Computed values

HfN (hafnium(III) nitride) (Fm-3m, cubic), constrained to the HfC lattice
functional: GGA-PBEsol
remark: without LO-TO splitting
highest zone-center phonon frequency: 436 cm-1

LiGaS2 (lithium gallium disulfide) (R3m, rhombohedral)
functional: SevenNet-0 (machine-learned potential)
remark: without LO-TO splitting
highest zone-center phonon frequency: 417 cm-1

SnSe2 (stannic selenide), nanosheet, both in-plane lattice constants changed by +0.5%
functional: SevenNet-0 (machine-learned potential)
remark: without LO-TO splitting
highest zone-center phonon frequency: 187 cm-1

cooperite (platinous sulfide)
functional: PET-OMAD-S (machine-learned potential)
remark: without LO-TO splitting
highest zone-center phonon frequency: 461 cm-1

Ga2Al2N3P (P3m1, trigonal)
functional: PET-OMat-S (machine-learned potential)
remark: without LO-TO splitting
highest zone-center phonon frequency: 705 cm-1

PbSi4C5 (P3m1, trigonal)
functional: PET-OMAD-S (machine-learned potential)
remark: without LO-TO splitting
highest zone-center phonon frequency: 898 cm-1

CsRbAuInCl6 (F-43m, cubic)
functional: PET-MAD-S 1.6 (machine-learned potential)
remark: without LO-TO splitting
highest zone-center phonon frequency: 281 cm-1

rutile tin(IV) oxide (P4_2/mnm, tetragonal), uniaxial strain ∥ [001]: +0.8%
functional: MACE-MPA-0 (machine-learned potential)
remark: without LO-TO splitting
highest zone-center phonon frequency: 705 cm-1
experiment: unstrained SnO2 (rutile, P42/mnm): highest zone-centre phonon 782 cm⁻¹ (single crystal, B2g, Raman active)

KNbS3 (R3m, rhombohedral)
functional: MACE-MPA-0+D3(BJ) (machine-learned potential)
remark: without LO-TO splitting
highest zone-center phonon frequency: 373 cm-1

epsilon-elemental iron, ε_biax = +1.5% in the (0001) plane
functional: r2SCAN+rVV10
remark: without LO-TO splitting
highest zone-center phonon frequency: 346 cm-1

BaTiO3 (Amm2), +1.2% biaxial strain in the (001) plane
functional: GGA-PBEsol
remark: without LO-TO splitting
highest zone-center phonon frequency: 511 cm-1
experiment: unstrained BaTiO3 (Amm2): highest zone-centre phonon 532 cm⁻¹ (Raman scattering)

half-Heusler TiNiSi
functional: GGA-PBEsol
remark: without LO-TO splitting
highest zone-center phonon frequency: 343 cm-1

TaCo2Cu (P3m1, trigonal)
functional: MACE-MPA-0 (machine-learned potential)
remark: without LO-TO splitting
highest zone-center phonon frequency: 231 cm-1

CaMg2Al2 (Cm, monoclinic)
functional: PET-OMat-S (machine-learned potential)
remark: without LO-TO splitting
highest zone-center phonon frequency: 346 cm-1

InGaAl4N6 (Cm, monoclinic)
functional: PET-OMAD-S+D3(BJ) (machine-learned potential)
remark: without LO-TO splitting
highest zone-center phonon frequency: 772 cm-1

Sr2MgWO6 (I4/m), at 20 GPa
functional: GGA-PBE
remark: without LO-TO splitting
highest zone-center phonon frequency: 914 cm-1
experiment: Sr2MgWO6 (I4/m) at ambient pressure: highest zone-centre phonon 857 cm⁻¹ (powder, Raman)